Simulation summary

| Compound | Space group | System | Theory | Volume [Å^3/atom] | measured |
|---|---|---|---|---|---|
| Ti2ZrS3Se3 | P3m1 | +3% uniaxial strain along [1-100] | rev-vdW-DF2 | 21.5 | - |
| InPd | P3̄m1 | - | PBE | 20.1 | - |
| L10 AuCu | - | - | CHGNet 0.3.0 (machine-learned potential) | 15.0 | volume = 14.39 Å³/atom (diffraction) |
| Br₆Cs₂PbZn | Pmm2 | 3 GPa | LDA | 30.4 | - |
| GeS₂Sn | P4/mmm | - | LDA | 21.1 | - |
| Zr2CS MAX phase | P63/mmc | at 7.5 GPa | SCAN | 14.8 | Zr2CS (P63/mmc) at ambient pressure: volume = 15.12 Å³/atom (diffraction) |
| O₆Pb₂SnTi | P2₁/c | - | PBEsol | 12.7 | - |
| S₃Sn₅Te₂ | I4/mmm | - | r2SCAN | 27.7 | - |
| RbBe3MnF9 | P-6c2 | - | PBE+U | 14.6 | - |
| Cd₂SSe | P4̄m2 | P4̄m2 chemical order, 33% hetero-pairs | Stillinger-Weber (force field) | 26.2 | - |
| Cu2NiSn | Cmcm | +0.5% biaxial strain in the (001) plane | PBEsol | 13.5 | unstrained Cu2NiSn (Fm-3m): volume = 13.26 Å³/atom (diffraction) |
| CdCuO₆Sn₂ | R3 | - | MACE-MPA-0 (machine-learned potential) | 12.6 | - |
| Si₃Sn | R3m | - | GFN1-xTB (tight binding) | 24.4 | - |
| cubic perovskite HfO₃Sr | - | 8 GPa | PBE | 13.6 | - |
| GaSeTeTl | Ima2 | - | PBE | 30.2 | - |
| rock-salt CdTe | Fm-3m | - | PET-OMAD-S (machine-learned potential) | 26.9 | CdTe (F-43m): volume = 34.01 Å³/atom (diffraction) |
| GePb2C2Sn | Imm2 | - | PET-MAD-S 1.6 (machine-learned potential) | 21.7 | - |
| AgAl₅Ti₂ | P2 | - | PBE | 16.6 | - |
| GaN₂Sc | C2/m | (001) in-plane biaxial strain of +1% | LDA | 10.3 | - |
| TaRu2N3 | P-3m1 | at 9 GPa | r2SCAN | 9.8 | - |
| Rb3VSe4 | I-42m | - | PET-OMat-S (machine-learned potential) | 44.9 | - |
| Ge₂O₃ | P2₁/c | - | r2SCAN | 11.0 | - |
| MoSeTe | P3̄m1 | (0001) in-plane biaxial strain of +1% | PBE+D3(BJ) | 22.2 | - |
| AlInO₃ | R3c | (112̄0) in-plane biaxial strain of +4.5% | PET-MAD-S 1.6+D3(BJ) (machine-learned potential) | 10.7 | - |